Formula, Symmetry, Case, Method, Lowest direct QP gap from one-shot GW starting from r2SCAN [eV], r2SCAN-based G0W0 direct–fundamental gap difference [eV], experiment
orthorhombic LiMgVO4, "Cmcm, #63", start: r²SCAN, G0W0 from r²SCAN, 6.15, 0.19, "band gap 3.43 eV (powder, UV-Vis diffuse reflectance)"
orthorhombic BaCuScTe3, "Cmcm, #63", start: r²SCAN, G0W0 from r²SCAN, 1.32, 0.28, -
cubic RbAlO2, "Fd-3m, #227", -, G0W0 from r²SCAN, 6.58, 0.00, -
tetragonal Al2TeO6, "P42/mnm, #136", -, G0W0 from r²SCAN, 5.30, 0.00, -
trigonal Sr2SF2, "P-3m1, #164", -, G0W0 from r²SCAN, 5.72, 0.02, -
Sr3Sn4Se7, C2, start: r²SCAN, G0W0 from r²SCAN, 1.47, 0.02, -
tetragonal Na2CdS2, "P-4m2, #115", start: r²SCAN, G0W0 from r²SCAN, 3.03, 0.00, -
rhombohedral KScTe2, "R-3m, #166", start: r²SCAN, G0W0 from r²SCAN, 2.74, 0.62, -
RaAcGaO4, I4mm, -, G0W0 from r²SCAN, 4.96, 0.14, -
K2SbF5, Cmcm, -, G0W0 from r²SCAN, 8.42, 0.15, -
SrCaSeCl2, P3m1, -, G0W0 from r²SCAN, 5.91, 0.19, -
rhombohedral Ba3V2O8, "R-3m, #166", -, G0W0 from r²SCAN, 6.34, 0.19, "band gap 3.57 eV (powder, UV-vis diffuse reflectance)"